Simulation summary

Task: estimate the HSE06 result for trigonal AlBN2 (P3m1, no. 156) (+2.25% [11-20]/[1-100] shear strain).
Answer: calculated band gap 5.43 eV

Q: What does r2SCAN give for tetragonal AuBa2CuO4 (P4/mmm, no. 123) ((100)-plane biaxial strain: -2%)?
A: The magnetic moment is 0.06 μB/atom.

Task: estimate the r2SCAN result for SrBePH (P3m1).
Answer: formation energy -0.87 eV/atom

Task: estimate the HSE06 result for orthorhombic CsI4KRb2 (Cmmm, no. 65).
Answer: longitudinal speed of sound in a polycrystal 2.206 km/s, transverse speed of sound in a polycrystal 1.215 km/s and elastic Debye temperature 108.0 K

Task: estimate the r2SCAN result for trigonal MoV2 (P-3m1, no. 164).
Answer: resistivity times mean free path, ρλ (in the basal plane) 6.162 10⁻¹⁶ Ω m² and resistivity times mean free path, ρλ (along c) 7.670 10⁻¹⁶ Ω m²

In the lab, Cd2SrAs2 (P-3m1) shows a = 4.46, c = 7.42 Å.
Task: estimate the r2SCAN result for Cd2SrAs2 (P-3m1).
Answer: density 5.915 g/cm³, mean distance to the nearest neighbour 2.825 Å, lattice constant a 4.484 Å, lattice constant c 7.452 Å and mean distance from the Cd site to its 11 nearest neighbours 3.326 Å

Q: What does PBEsol give for BaZn2PtAu (I4mm)?
A: The resistivity at 300 K is 19.6 μΩ cm.

Task: estimate the r2SCAN result for NbTiSi (P-62m).
Answer: volume 15.8 Å³/atom

Q: What does HSE06 give for tetragonal Mg2Pb2Sr (I4/mmm, no. 139)?
A: The formation energy is -0.26 eV/atom.

Task: estimate the PBEsol result for tetragonal ordered MgS0.2Se0.8 (I4/mmm, no. 139) ((001)-plane biaxial strain: +1.5%).
Answer: energy relative to the unstrained cell 3.754 meV/atom and mean in-plane stress, positive in tension 2.009 GPa

Q: What does rVV10 give for triclinic Cl2Se2Zr (P-1, no. 2)?
A: The lowest optical phonon at the zone centre (negative if imaginary) is 62.75 cm⁻¹.

Task: estimate the MGGAC result for MgZn2SSe2 (Cm).
Answer: hole mass (harmonic mean over directions) 0.515 m_e

Task: estimate the HSEsol result for tetragonal AuNi2Zn (I-4m2, no. 119).
Answer: density of states within about 0.2 eV of the Fermi level 0.435 states/eV per atom and mean Fermi velocity 5.634 10⁵ m/s

Q: What does HSE06 give for Sc3Bi2S (Immm)?
A: The calculated band gap is 0.00 eV.

Task: estimate the PBEsol result for triclinic AlGeInSc (P-1, no. 2).
Answer: density of states within about 0.4 eV of the Fermi level 0.401 states/eV per atom and highest zone-centre vibration of the computed cell 275.3 cm⁻¹

Measurements on RbS2Y (R-3m) find a volume of 26.95 Å³/atom (302 K, diffraction).
Q: What does WC give for rhombohedral RbS2Y (R3m, no. 160)?
A: The volume is 26.6 Å³/atom.